Calculated properties

[optB88-vdW] GeSe (germanium(II) selenide) (space group #31): calculated smallest direct gap = 0.917 eV [experiment: GeSe (Pnma): smallest direct gap = 1.15 eV (single crystal, room-temperature absorption)]
[WC] MgHgZn₂Se₄ (space group #115), -3% biaxial strain in the (001) plane: lowest optical phonon at the zone centre (negative if imaginary) = 17.61 cm⁻¹
[PBEsol] ZrCo2P2 (space group P-3m1), +3% uniaxial strain along [11-20] (remark: without LO-TO splitting): highest zone-center phonon frequency = 410 cm⁻¹
[vdW-DF3-opt1] H₅NI₂ (space group #44): bulk modulus = 13 GPa
[r²SCAN] kesterite Cu2CdGeS4 (space group I-4): volume = 20 Å³ per atom [experiment: Cu2CdGeS4 (Pmn21): volume = 19.85 Å³/atom (diffraction)]
[SCAN] MgZn3S4 (space group P-43m), -4.5% biaxial strain in the (001) plane: volume = 19 Å³ per atom
[PET-OMAD-S (machine-learned potential)] MgZnHg2S4 (space group I-42m): lowest optical phonon at the zone centre (negative if imaginary) = 33.03 cm⁻¹
[HSE06] MgV2O6 (space group C2/m): calculated smallest direct gap = 4.464 eV
[HSE06] BaMn₂Sb₂O (space group #123): net magnetic moment = 0.0 μB per atom
[optB88-vdW] NbPd₂ (space group #139) (remark: doubtful: it includes the strain energy of another functional's geometry): formation energy = -0.4 eV per atom
[r²SCAN] K2TlTaSe4 (space group I-42m) (remark: without LO-TO splitting): highest zone-center phonon frequency = 271 cm⁻¹
[LAK] CaLaS2 (space group P4/mmm): density of states within about 0.2 eV of the Fermi level = 0.315 states/eV per atom, mean Fermi velocity = 7.173 10⁵ m/s
[SOGGA11] GeC (germanium carbide) (space group #136): mean electronic relative permittivity = 8.019, long-wavelength refractive index (mean over directions) = 2.832, birefringence (extraordinary less ordinary index) = -0.103
[HSE06] Ba₃Sn₂PbO₉ (space group #164): calculated band gap = 1.5 eV
[r²SCAN] Ga₂AlBN₄ (space group #111), -0.75% biaxial strain in the (001) plane: volume = 10 Å³ per atom
[PBEsol] RbScTe2 (space group R-3m) (remark: doubtful): mean electronic relative permittivity = 8.534, mean lattice thermal conductivity at 300 K = 2.932 W/(m K), lattice thermal conductivity across the c axis at 300 K = 3.091 W/(m K), lattice thermal conductivity along the c axis at 300 K = 2.616 W/(m K), mean lattice thermal conductivity at 300 K with a single isotope of each element = 2.972 W/(m K), long-wavelength refractive index (mean over directions) = 2.921
[PET-OMat-S (machine-learned potential)] ZrMo₂SiC₄ (space group #156), +1% biaxial strain in the (10-10) plane, other dimensions held: lowest optical phonon at the zone centre (negative if imaginary) = 86.06 cm⁻¹
[r²SCAN] Sr₈BaLaZn₂ (space group #139): density = 3.360 g/cm³, mean distance to the nearest neighbour = 3.703 Å, lattice constant a = 5.675 Å, lattice constant c = 34.00 Å, mean distance from La to its 12 nearest neighbours = 4.207 Å, mean distance from Ba to its 12 nearest neighbours = 4.207 Å
[SOGGA11] SrMo₂Si₂C (space group #123) (remark: without LO-TO splitting): highest zone-center phonon frequency = 504 cm⁻¹
[PBEsol+SOC] Ru7Al (space group Fm-3m): calculated band gap = 0.0 eV
[MS1] MgZnSn2As4 (space group I-4): formation energy = -0.3 eV per atom
[LDA] Ag₃In (space group #139): density of states within about 0.2 eV of the Fermi level = 0.282 states/eV per atom, mean Fermi velocity = 12.87 10⁵ m/s
[HSE06] Cd₄SnS₅ (space group #139), at 0.5 GPa: calculated band gap = 0.0 eV
[r²SCAN] PbFCl-type LaSeF (space group P4/nmm): hole mass (harmonic mean over directions) = 0.500 m_e